DFT results

- lithium tetraselenophosphate (Li$_3$PSe$_4$) in Pmn2$_1$: DFT (LDA) calculated smallest valence-to-conduction band gap at the same k-point 1.868 eV
- tin(II) selenide (SnSe) in P2$_1$/m, ε_[100] = -1%, uniaxial: HISS+SOC calculated smallest valence-to-conduction band gap at the same k-point 1.102 eV; vs measured: unstrained SnSe (orthorhombic layered Pmcn, Pnma): smallest direct gap = 1.05 eV (300 K, polarised white-light reflection/transmission)
- MgCdZn4O6 in P3, -3% biaxial strain in the (0001) plane: evGW@r2SCAN calculated smallest valence-to-conduction band gap at the same k-point 3.213 eV
- FeNb2S6 in Cm, -1.6% uniaxial strain along [010]: DSH calculated smallest valence-to-conduction band gap at the same k-point 1.999 eV
- NaAgTlPO4 in I-4, on the lattice of KNaTlPO4: DFT (r2SCAN) calculated smallest valence-to-conduction band gap at the same k-point 2.972 eV
- B2PAs in P3m1, +1.2% biaxial strain in the (0001) plane: GFN1-xTB (tight binding) calculated smallest valence-to-conduction band gap at the same k-point 2.516 eV
- AuSb3O6 in P2/m, on the lattice of AuBi3O6: r2SCAN0 calculated smallest valence-to-conduction band gap at the same k-point 2.627 eV
- titanium orthosilicate (TiSiO$_4$) in Cmmm, lattice fixed to that of GeSiO$_4$: QSGW calculated smallest valence-to-conduction band gap at the same k-point 3.958 eV